According to SevenNet-0+D3(BJ) (machine-learned potential), ThSF2 (Pmmn) has a ΔE_f of -3.4 eV per atom.
Measurements on unstrained SrO2 (I4/mmm) find a volume of 13.76 Å³/atom (diffraction). At the PET-OMat-S (machine-learned potential) level, SrO2 (C2/c) (biaxially strained by -2.25% in the (001) plane) shows a volume of 15 A^3/atom.
At the DFT-HSE06 level, KSc2NbO6 (C2/m) shows a ΔE_f of -3.0 eV per atom.
According to DFT-HSE06, CdSiN2 (I-42d) (biaxially strained by -0.75% in the (001) plane) has a calculated direct gap E_g,dir of 3.671 eV.
At the DFT-PBEsol level, LaAl4AgS8 (R3m) shows an elastic modulus C13 of 40.20 GPa, an elastic modulus C33 of 131.1 GPa, an elastic modulus C44 of 25.25 GPa, an isotropic Poisson ratio (VRH) of 0.288, a longitudinal wave speed c_L in a polycrystal of 5.773 km/s and a polycrystalline shear wave velocity of 3.150 km/s.
According to WC, KCaAs (P4/nmm) has a volume of 33 A^3/atom.
According to optB86b-vdW, Mg2Zr2Cd (I4/mmm) has a ΔE_f of 0.0 eV per atom.
At the DFT-PBEsol level, ZrAuMg4 (P6/mmm) shows a density of states within about 0.2 eV of the Fermi energy of 0.457 states/eV per atom, an elastic modulus C11 of 123.8 GPa, an elastic modulus C12 of 40.23 GPa, an elastic modulus C13 of 28.61 GPa, an elastic modulus C33 of 163.2 GPa and an elastic modulus C44 of -12.37 GPa.
According to DFT-r2SCAN, Hf2CuH2 (I4/mmm) has a density of states within about 0.2 eV of the Fermi energy of 0.608 states/eV per atom, a direction-averaged Drude plasma frequency of 4.198 eV, an unscreened plasma energy in the basal plane of 4.221 eV, a c-axis Drude plasma frequency of 4.152 eV, a ρ × λ (directional average) of 10.54 10⁻¹⁶ Ω m² and a ρ_0λ within the basal plane of 10.13 10⁻¹⁶ Ω m².
At the DFT (LDA) level, Li4SrBi2 (R-3m) shows a volume of 23 A^3/atom.
At the r2SCAN+rVV10 level, ZrPtSe2Te2 (C2/m) shows a volume of 25 A^3/atom.
According to DFT-PBEsol, MgCdGe2BiAs3 (P1) has a D_calc of 5.564 g/cm^3, a mean distance to the closest neighbouring atom of 2.522 Å, a lattice parameter a of 6.001 Å, a b of 6.200 Å, a lattice constant c of 7.102 Å and an average distance between As and its 4 nearest neighbours of 2.544 Å.